Hf$_{2}$WSiO$_{8}$ (Pm) | r2SCAN (remark: doubtful: the gap is so narrow that the bands may be crossed or inverted) | calculated band gap 0.07 eV
CaSO$_{4}$ (Cmcm) | MACE-MPA-0 (machine-learned potential) | volume 14.6 Å³/atom; vs lab value: volume = 12.63 Å³/atom (diffraction)